Calculated properties

PBE0 gives CuAlAsBr in I212121 a calculated band gap of 2.70 eV. LAK predicts that PbCaTi2O6 in Cmcm has a volume of 12.0 Å³ per atom. GFN1-xTB (tight binding) predicts that wurtzite GaP in P63mc, #186 (+1.6% biaxial strain in the (10-10) plane, other dimensions held) has an energy relative to the unstrained cell of 5.767 meV/atom and a mean in-plane stress, positive in tension of 2.473 GPa. DFT (PBE) gives CuCo2Ge2 in Pmma, #51 (-1.6% biaxial strain in the (100) plane) a volume of 12.7 Å³ per atom. PET-OMat-S (machine-learned potential) predicts that Sc2CuO3S in P-6m2 has a volume of 15.4 Å³ per atom. SevenNet-l3i5 (machine-learned potential) gives HfTiTa2N4 in P2/m, #10 (remark: without LO-TO splitting) a highest zone-center phonon of 536 cm⁻¹. r2SCAN meta-GGA gives SiGe in Pm (-1% uniaxial strain along [001]) a calculated smallest direct gap of 0.646 eV. DFT-LDA predicts that Al6Se7 in P21/m (remark: doubtful: it includes the strain energy of another functional's geometry) has a formation energy of -0.67 eV per atom. vdW-DF-C09 predicts that Au3AsSe4 in I-42m, #121 has a formation energy of 0.25 eV per atom. DFT (PBE) predicts that AuBiO2 in P4mm (remark: doubtful) has a lattice constant c of 3.978 Å. GFN1-xTB (tight binding) gives GeSi3 in P3m1, #156 (-2% biaxial strain in the (10-10) plane) an energy relative to the unstrained cell of 9.584 meV/atom and a mean in-plane stress, positive in tension of -3.459 GPa. DFT (PBE) predicts that Ag in Im-3m has a volume of 18.0 Å³ per atom. In experiments on Ag (Fm-3m), the volume is 16.87 Å³/atom (diffraction). rigid-ion Morse (force field) predicts that t-ZrO2 (-1.5% biaxial strain in the (001) plane) (remark: doubtful) has an energy relative to the unstrained cell of 12.02 meV/atom and a mean in-plane stress, positive in tension of -11.95 GPa. DFT (PBEsol) gives ilmenite-type MnGeO3 (at 10 GPa) (remark: doubtful) a hole mass (harmonic mean over directions) of 2.476 m_e. PET-OMat-S (machine-learned potential) gives Pt6TiSi2 in P-6 a lowest optical phonon at the zone centre (negative if imaginary) of 51.49 cm⁻¹. AM05 gives rock-salt HfN an elastic constant C44 of 122.8 GPa, a Poisson's ratio (Hill average) of 0.258, a longitudinal speed of sound in a polycrystal of 6.054 km/s, a transverse speed of sound in a polycrystal of 3.456 km/s and an elastic Debye temperature of 510.0 K. Experiment gives HfN (Fm-3m) a C44 of 150 GPa (rock salt), a Poisson's ratio of 0.25 (cubic) and a Debye temperature of 421 K (B1, calorimetric, computed per mole of metal atoms only, low-temperature specific heat). DFT (PBEsol) gives ZrTiSi2 in Pmn21, #31 (-1% uniaxial strain along [001]) a density of states within about 0.2 eV of the Fermi level of 0.285 states/eV per atom, an energy relative to the unstrained cell of 1.563 meV/atom and a uniaxial stress, positive in tension of -2.857 GPa. MACE-MPA-0 (machine-learned potential) predicts that FeAl in Pm-3m (+2% uniaxial strain along [001]) (remark: without LO-TO splitting) has a highest zone-center phonon of 294 cm⁻¹. PBE+D3(BJ) gives WMo3S6Se2 in P-6m2 (+2.25% uniaxial strain along [11-20], other dimensions held) a hole mass (harmonic mean over directions) of 0.761 m_e, an energy relative to the unstrained cell of 5.688 meV/atom and a uniaxial stress, positive in tension of 4.647 GPa. PBEsol+D3(BJ) gives antiperovskite Na3OCl (-2% biaxial strain in the (111) plane) a hole mass (harmonic mean over directions) of 1.563 m_e, an energy relative to the unstrained cell of 3.365 meV/atom and a mean in-plane stress, positive in tension of -1.554 GPa. DFT (PBEsol) predicts that Li3Cd in Fm-3m, #225 has a bulk modulus of 25 GPa. rSCAN gives HfTi5Si6 in Pmmm (remark: doubtful: it includes the strain energy of another functional's geometry) a formation energy of -0.51 eV per atom. r2SCAN meta-GGA predicts that WMoN2 in Cm, #8 has a density of states within about 0.4 eV of the Fermi level of 0.349 states/eV per atom. DFT (PBE) gives WSiGe2 in P-4m2, #115 a volume of 22.9 Å³ per atom. HSE06@PBE predicts that CO2 in C2, #5 has a calculated smallest direct gap of 10.07 eV. DFT (PBEsol) predicts that PbSnO2Se in P4/mmm, #123 has a density of states within about 0.2 eV of the Fermi level of 0.082 states/eV per atom. DFT (PBE) predicts that Hf3Ni2Si3 in Cmcm (+2% biaxial strain in the (001) plane) has a longest distance from Si to its first shell of neighbours of 3.001 Å and a strain normal to the (001) plane of -1.291 %. DFT (PBE) predicts that Ta3N5 in Cmcm (+1.6% biaxial strain in the (001) plane) has a mean in-plane stress, positive in tension of 7.495 GPa. vdW-DF2 predicts that PdAs in Cmc21, #36 (on the lattice of NiAs) has a calculated band gap of 0.00 eV. PBE+U predicts that Zr2V6PbO18 in P-1, #2 has a magnetic moment of 0.00 μB per atom. DFT (PBEsol) predicts that TiTaSi2 in Pmm2 has a density of states within about 0.2 eV of the Fermi level of 0.553 states/eV per atom and a mean Fermi velocity of 4.943 10⁵ m/s. r2SCAN+D3(BJ) predicts that Bi2OS2 in P4/nmm, #129 has a volume of 21.7 Å³ per atom.